Computed values

Experiment gives unstrained CdIn2Te4 (I-4) a volume of 34.10 Å³/atom (diffraction). When defect chalcopyrite cadmium indium telluride [I-4] (uniaxial strain ∥ [001]: -0.8%) is calculated with DFT-PBEsol, the V/N is 34.4 Å^3/atom. We ran vdW-DF-C09 on TaNbP2 [P3m1] and found that its V/N is 18.9 Å^3/atom. When CdZnO2 [R3m] is calculated with MACE-MPA-0+D3(BJ) (machine-learned potential), the V/N is 14.2 Å^3/atom. When Pt2Si (I4/mmm) at ambient pressure is measured, the volume is 15.49 Å³/atom (diffraction). When diplatinum silicide [P63/mmc] (external pressure of 6 GPa) is calculated with DFT-PBE, the V/N is 14.7 Å^3/atom. When ZrTi2MoN4 [R3m] (external pressure of 1.5 GPa) is calculated with DFT-PBE, the V/N is 10.3 Å^3/atom. When NbCl2Br2 [Cm] (at 6 GPa) is calculated with PBE+D3(BJ), the V/N is 22.1 Å^3/atom. As measured, Fe (Im-3m) has a volume of 11.78 Å³/atom (diffraction). When bcc elemental iron is calculated with DFT-PBE, the V/N is 11.4 Å^3/atom. We ran SevenNet-l3i5 (machine-learned potential) on TaNbN2 [Pmmn] and found that its V/N is 10.9 Å^3/atom. In experiments on Rh (Fm-3m), the volume is 13.75 Å³/atom (diffraction). We ran DFT (LDA) on hcp elemental rhodium [P63/mmc] and found that its V/N is 13.4 Å^3/atom. When Rb4CrS4 [P-43m] is calculated with DFT-PBEsol, the V/N is 30.8 Å^3/atom. We ran DFT-PBE on LuCu6Al6 [Immm] and found that its V/N is 14.5 Å^3/atom. When AlB3N4 [P-43m] is calculated with PET-OMAD-S (machine-learned potential), the V/N is 7.0 Å^3/atom. Experimentally, unstrained SiO2 (P63/mmc) has a volume of 15.23 Å³/atom (diffraction). When beta-tridymite silicon(IV) oxide (uniaxial strain ∥ [11-20]: +2.4%) is calculated with non-SCC DFTB (tight binding), the V/N is 16.3 Å^3/atom. When Si8Ge3C3Sn2 [P3m1] (uniaxial strain ∥ [0001]: -1%) is calculated with PET-OMat-S (machine-learned potential), the V/N is 18.6 Å^3/atom. We ran DFT (LDA) on K4ZnPAs [R3m] and found that its V/N is 32.3 Å^3/atom. When TaW3CN3 [Cm] is calculated with PET-OMAD-S (machine-learned potential), the V/N is 12.2 Å^3/atom. When ErPtCu4 [F-43m] is calculated with PET-OMat-S (machine-learned potential), the V/N is 14.4 Å^3/atom. When Cs3KRb2Cl3Br3 [Cmm2] (+2.4% biaxial strain in the (010) plane) is calculated with PET-OMat-S (machine-learned potential), the V/N is 37.5 Å^3/atom. When GeCSe4 [Cc] is calculated with DFT-PBE, the V/N is 27.3 Å^3/atom. When caesium aluminium hydride [I-4m2] is calculated with DFT-PBE (remark: doubtful), the V/N is 20.1 Å^3/atom. We ran PET-OMat-S (machine-learned potential) on PtNi4Zn5 [C2/m] (+3% uniaxial strain along [100]) and found that its V/N is 12.7 Å^3/atom. We ran DFT (LDA) on In2B4NSb5 [P3m1] and found that its V/N is 19.4 Å^3/atom. When B2 cobalt monoaluminide [Pm-3m] is calculated with LAK, the V/N is 11.5 Å^3/atom. Experimentally, unstrained SrH2 (Pnma) has a volume of 14.93 Å³/atom (293 K, diffraction). We ran WC on cotunnite-type strontium dihydride (biaxial ε∥ = -2.4%, (001) plane) and found that its V/N is 13.8 Å^3/atom. When LaTeCl [P4/nmm] is calculated with PBEsol+D3, the V/N is 27.3 Å^3/atom. Experiment gives LuOs3B2 (P6/mmm) a volume of 13.16 Å³/atom (diffraction). We ran DFT-PBEsol on LuOs3B2 [P6/mmm] and found that its V/N is 13.0 Å^3/atom. We ran DFT-PBEsol on Y3Sc2InN6 [P2/m] (-0.75% uniaxial strain along [100]) and found that its V/N is 13.0 Å^3/atom. We ran MACE-MPA-0 (machine-learned potential) on La2RuAlO6 [P4/mmm] and found that its V/N is 11.9 Å^3/atom. When Si6C5Ge [Cm] (biaxial ε∥ = -1.5%, (010) plane) is calculated with DFT-PBEsol, the V/N is 11.5 Å^3/atom. In the lab, In2Ge2O7 (C2/m) shows a volume of 12.54 Å³/atom (diffraction). We ran MACE-MPA-0+D3(BJ) (machine-learned potential) on thortveitite-type In2Ge2O7 [C2/m] and found that its V/N is 13.2 Å^3/atom. We ran DFT-r2SCAN on Cd3Hg2S3Se2 [R3m] (biaxial ε∥ = -0.5%, (0001) plane) and found that its V/N is 26.9 Å^3/atom. In the lab, EuH2 (Pnma) shows a volume of 14.20 Å³/atom (diffraction). When europium dihydride [Fm-3m] is calculated with DFT-r2SCAN, the V/N is 14.5 Å^3/atom.